Fe4MnO8 (C2/m); r2SCAN+U; ρ: 4.79 g/cm³; energy relative to the most stable decomposition products: 88 meV per atom
TaYbSr2O6 (P2_1/c); the Hubbard-I limit (on PBEsol, with multiplets scaled to measurement); lanthanide valence in the Hubbard-I approximation: 3; CT energy (filled bands → 4f): 4.2 eV
KAgI2 (potassium diiodoargentate(I)) (Pna2_1); r2SCAN+rVV10; V/N: 36.8 Å³ per atom
CoNiBa2O6 (P-3m1); r²SCAN; formation energy per atom: -2.00 eV/atom